Calculated properties

formula	space group	case	theory	remark	result	measured
Ca2AuZn4Si3	P-4m2	neutral Au interstitial, 30-atom cell	PBEsol	-	density of states within about 0.4 eV of the Fermi level 0.224 states/eV per atom	-
palmierite-type Sr3V2O8	-	Al on the vanadium site, doped with 25% aluminum	r2SCAN	doubtful: the cell's symmetry or starting geometry may have kept it from a lower structure	mean distance from the doped site to its 4 nearest neighbours 1.739 Å	-
SrPS4	P-1	(110) surface, 10.8 Å film	r2SCAN	-	surface energy 0.06 J/m²	-
AlBNP	P3m1	-	PBEsol	-	volume 11.4 Å³ per atom	-
Y6SbP2S3	C2/m	-	PBEsol	-	bulk modulus 88 GPa	-
Pd2NiTe6	C2/m	(010) surface, 6.0 Å film	PBEsol	-	work function 4.73 eV	-
BaBi2O4	C2/m	two-dimensional structure, 2L	HISS+SOC	-	theoretical smallest direct gap 4.176 eV	-
Fe3Co2Pt	P-3m1	(10-10) surface, 10.5 Å slab	r2SCAN	-	work function 4.11 eV	-
HfZrC	P3m1	O on the C site, 1-in-9 replacement	PBEsol	-	density of states within about 0.4 eV of the Fermi level 0.796 states/eV per atom	-
K3VO4	I-42m	(1 0 0) surface, 5.6 Å slab	HSE06	-	theoretical band gap 3.86 eV	-
LaCuAuGe2	I-4m2	(1 0 0) surface, 10.7 Å slab	LDA	-	density of states within about 0.2 eV of the Fermi level 0.417 states/eV per atom	-
alpha-B	R-3m	-	LDA	-	theoretical widest gap near the Fermi level 1.515 eV; theoretical gap between filled and empty levels 1.515 eV	B (phase not stated): band gap = 1.55 eV (298 K)
K2MgZrSe2S2	P2/m	-	HSE06	doubtful: it includes the strain energy of another functional's geometry	energy of mixing from K2MgZrS4 and K2MgZrSe4 in the P2/m structure 2.852 meV/atom	-
Au3Cu2Ge	P4/mmm	(1 1 0) surface, 4.4 Å slab	HSE12+SOC	-	theoretical band gap 0.00 eV	-
TiTaRu2	Cmmm	Hf on the Ti site (site 2 of 2), 1-in-6 replacement	HSE06	doubtful: it includes the strain energy of another functional's geometry	substitution energy 0.27 eV	-
Ba2CaMgCd2P2As2	Cm	-	r2SCAN	-	volume 26.4 Å³ per atom	-
ordered Ba0.25Sr0.75AgAs0.5Sb0.5	Cm	-	r2SCAN	-	formation energy -0.90 eV per atom	-
Pd6Cu2Ge	P-62m	neutral Cu antisite on the Pd site (13-fold site), 27-atom simulation cell	r2SCAN	-	density of states within about 0.4 eV of the Fermi level 0.475 states/eV per atom	-
Ti2NbRh3	P4/mmm	(1 1 0) surface, 6.2 Å slab	PBEsol	-	theoretical band gap 0.00 eV	-
wolframite-type MgWO4	P2/c	Se on the W site, 1-in-8 replacement	HSEsol	-	theoretical widest gap near the Fermi level 4.325 eV; theoretical gap between filled and empty levels 4.325 eV	MgWO4 (P2/c): optical gap = 4.17 eV (at an unstated temperature, by ultraviolet–visible spectroscopy, on a sample made by solid-state reaction)
Cu3Nb2O8	P-1	-	HSE06	not the ground state	net magnetic moment 0.23 μB per atom	-
Ti4Mo3	-	film with its surfaces parallel to the (10-11) planes, roughly 11 Å in thickness, corresponding to a {433} face of the cubic parent	r2SCAN	-	density of states within about 0.2 eV of the Fermi level 1.407 states/eV per atom	-
Au	Im-3m	Sb substituting for Au, 1 in 32	r2SCAN	-	density of states within about 0.4 eV of the Fermi level 0.288 states/eV per atom	-
LaCrAs2	R-3m	(11-20) surface, 6.0 Å slab	r2SCAN	-	mean distance to the nearest neighbour 2.656 Å; distance between the film's outermost nuclei 4.334 Å; shortest distance between two atoms 2.543 Å	-
CaMn2Bi2	P-3m1	neutral Bi vacancy, 30-atom cell	HSE06	-	theoretical widest gap near the Fermi level 0.230 eV; theoretical gap between filled and empty levels 0.000 eV; net spin moment of the cell 1 μB; largest spin moment on one atom 4.524 μB	-
Sc2Rh5ZnB2	P4/mbm	neutral B-on-Zn antisite, 40-atom cell, from the pure elements	HSE06	doubtful: it includes the strain energy of another functional's geometry	formation energy 1.44 eV	-
ScSe	P63/mmc	(11-20) surface, 3.7 Å slab	PBEsol	-	work function 3.81 eV	-
Ag3AsS4	Pmn21	Se on the S site (site 1 of 3), 1-in-16 replacement	GAM	doubtful: it includes the strain energy of another functional's geometry	substitution energy 0.16 eV	-
Y8GaAl2	P-1	neutral Al self-interstitial, relative to the pure elements, supercell of 33 atoms	HSE06	doubtful: it includes the strain energy of another functional's geometry	formation energy -0.14 eV	-
Ca4IrO6	R-3c	Mo substituting for Ir, 1 in 4	optB86b-vdW+U	-	net spin moment of the cell 0.997 μB; largest spin moment on one atom 0.344 μB	-
Rb2NaMnF6	-	film with its surfaces parallel to the (100) planes, ~12 Å thick	r2SCAN	-	ionization potential 5.35 eV	-
WCo2Al	P4/mmm	(110) surface, 9.6 Å film	SOGGA	-	work function 4.71 eV	-